rhombohedral lanthanum aluminate by DFT-PBE (remark: without LO-TO splitting) → highest-frequency Γ mode without LO–TO splitting 727 cm-1
silver indium oxide AgInO₃ (#160) by DFT-PBEsol → volume per atom 13 Å^3/atom
tin zinc oxide SnZnO₂ (#99) by optB88-vdW → ΔHf -1.3 eV/atom
barium gallium tantalum oxide Ba₂GaTaO₆ (#123), biaxially strained by -1.2% in the (100) plane by MACE-MPA-0 (machine-learned potential) (remark: without LO-TO splitting) → highest-frequency Γ mode without LO–TO splitting 693 cm-1
ditantalum silicide (Ta₂Si) (#140), biaxially strained by +2% in the (100) plane by MACE-MPA-0 (machine-learned potential) (remark: without LO-TO splitting) → highest-frequency Γ mode without LO–TO splitting 361 cm-1
β-indium(III) iodide by HSE06@PBE → calculated min. direct gap 3.033 eV
ordered PbZr₀.₅Ti₀.₅O₃ (#123), initial space group P4/mmm by DFT-r2SCAN → volume per atom 13 Å^3/atom
ordered Mg₀.₂₅Cd₀.₃₇₅Zn₀.₃₇₅O (#156), -2.4% [0001] uniaxial strain by MACE-MPA-0 (machine-learned potential) → strain-induced change in total energy 2.669 meV/atom, stress along the uniaxial loading direction (positive for tension) -2.441 GPa
LuGaO3 (P63/mmc) by rSCAN → ΔHf -3.0 eV/atom
lithium ruthenium nickel oxide Li₃RuNi₃O₈ (#166) by DFT-PBE → a-axis lattice constant 5.907 angstrom, cell parameter along the c axis 14.34 angstrom, theoretical density 4.897 g/cm3, average nearest-neighbor distance ⟨dNN⟩ 1.982 angstrom
Ti-Ru compound TiRu (#221), at p = 3 GPa by DFT-PBEsol → volume per atom 14 Å^3/atom; vs expt.: TiRu (Pm-3m) at ambient pressure: volume = 14.47 Å³/atom (diffraction)
Lu-Y-In-Ga compound LuYIn₄Ga₂ (#25) by SevenNet-0 (machine-learned potential) (remark: without LO-TO splitting) → highest-frequency Γ mode without LO–TO splitting 122 cm-1
potassium chromium iridium oxide KCr₂Ir₂O₈ (#12) by DFT-r2SCAN → largest local magnetic moment (spin contribution) 2.730 Bohr magnetons
ordered Al₀.₅Ga₀.₅Sb (#115) by TASK → average electron effective mass 0.14 m_0
As₄P₃Br₃, 2D sheet, +2.4% uniaxial strain along the shortest lattice vector, other dimensions fixed by HSE06@PBE (remark: doubtful) → VBM depth below vacuum 5.8 eV
ordered InP₀.₅As₀.₅ (#115) by DFT-PBEsol → B0 60 GPa
K2TaNbO6 (Fm-3m) by DFT (LDA) → a-axis lattice constant 7.919 angstrom, theoretical density 5.993 g/cm3, average nearest-neighbor distance ⟨dNN⟩ 2.143 angstrom, distance from niobium to the closest atom in its first coordination shell 1.978 angstrom, longest center-to-vertex distance in the Nb coordination polyhedron 1.978 angstrom
Ti-Ir-Co compound TiIrCo₂ (#123), biaxially strained by -0.5% in the (110) plane by DFT-r2SCAN → (110) out-of-plane strain 0.316 %
PtPd₅Ge₂Si (#6), -1% [100] uniaxial strain by PET-OMat-S (machine-learned potential) → strain-induced change in total energy 0.445 meV/atom, stress along the uniaxial loading direction (positive for tension) -0.972 GPa
Zr₂CN (#123) by MACE-MPA-0 (machine-learned potential) → B0 256 GPa
Mn-Fe compound MnFe₃ (#166), biaxially strained by +1% in the (112̄0) plane by AM05 → net spin moment 1.8 Bohr magnetons per atom
InBP₂ (#160) by PET-OMat-S (machine-learned potential) → ΔHf 0.1 eV/atom
strontium tin bromide SrSnBr₄ (#129), at p = 1 GPa by rVV10 → average electron effective mass 0.49 m_0
niobium tungsten molybdenum germanide NbWMo₂Ge₈ (#47), +2% [100] uniaxial strain by DFT-PBEsol → N(E) within ~0.4 eV of EF 0.293 states/eV per atom, strain-induced change in total energy 4.011 meV/atom, stress along the uniaxial loading direction (positive for tension) 4.469 GPa